DFT results

LiWP2O7 [C2, no. 5]
functional: r2SCAN+U
atomic volume: 11.3 A^3/atom

SmIO5 [C2/c]
functional: HSE
remark: 4f levels left out
calculated lowest direct bandgap: 3.45 eV
calculated energy gap including spin-orbit interaction: 3.27 eV

Ca5Au2N4 [P4/ncc]
functional: r²SCAN
formation energy per atom: -0.82 eV/atom

Fe4CoSi [P4/mmm, no. 123]
functional: r²SCAN
max. atomic moment: 2.94 μB
magnetization: 0.00 T
modulus of the electron spin polarization P(E_F): 0.00 %
min(E_non-FM) − E_FM: -14 meV per magnetic atom

Tl2ZnSnTe4 [I-42m]
functional: r2SCAN+rVV10
formation energy per atom: -0.37 eV/atom

Ba4Zr3O10 [I4/mmm, no. 139]
functional: G0W0 with the Bethe-Salpeter equation (from r2SCAN)
lowest direct exciton energy (G0W0+BSE): 5.09 eV
calculated E_b of the optical-gap exciton: 0.36 eV

AcOCl [P4/nmm]
functional: Boltzmann equation in r2SCAN
fractional contribution of intermode tunnelling to κ_ph at T = 300 K from the phonon Boltzmann equation in r2SCAN: 2.12 %
anisotropy factor κ_lat(max)/κ_lat(min) at T = 300 K from the BTE with the r2SCAN meta-GGA: 3.24
worst-direction phonon thermal conductivity k_ph at 300 K (Boltzmann transport, r2SCAN): 2.20 W/(m K)
mean relative phonon linewidth at 300 K (r2SCAN): 1.5 %
average lattice thermal conductivity at 300 K (r2SCAN): 5.5 W/(m K)

La3AsS6 [Cmc21]
functional: r2SCAN+rVV10
formation energy per atom: -1.91 eV/atom

In3PTe3 (02-21) [R3m, no. 160]
functional: r2SCAN+rVV10
remark: may be polar
specific surface energy: 0.54 J m⁻²

Sb4As2Se3 [P-3m1, no. 164]
functional: r2SCAN+rVV10
atomic volume: 27.0 A^3/atom

VTe4 [P4/mcc]
functional: r2SCAN+rVV10, quasi-harmonic to first order
mean linear CTE (300–1000 K, r2SCAN): 13.3 10⁻⁶/K
isochoric temperature derivative of pressure at 300 K from r2SCAN: 1.36 MPa/K
mode-averaged Gruneisen parameter ⟨γ⟩ at T = 300 K (vdW-corrected r2SCAN): 1.001
r²SCAN orientation-averaged coefficient of linear thermal expansion at 300 K: 13.0 10⁻⁶/K

Dy6Ni2Ga (110) [Immm, no. 71], spin-unpolarized
functional: r²SCAN
workfunction: 3.53 eV

beta-lithium orthovanadate
functional: r2SCAN+rVV10
G: 36 GPa
Young's modulus (Y): 93 GPa

LiGe2N3 [Cmc2_1, no. 36]
functional: G0W0 with spin-orbit coupling
calculated electronic band gap: 4.78 eV
experiment: band gap 4.16 eV

lithium thioantimonate [Pmn2_1, no. 31]
functional: r²SCAN
magnetic moment per atom: 0.00 μ_B/atom

NiAs-type manganese antimonide (21-30) [P6_3/mmc, no. 194]
functional: r²SCAN
workfunction: 4.47 eV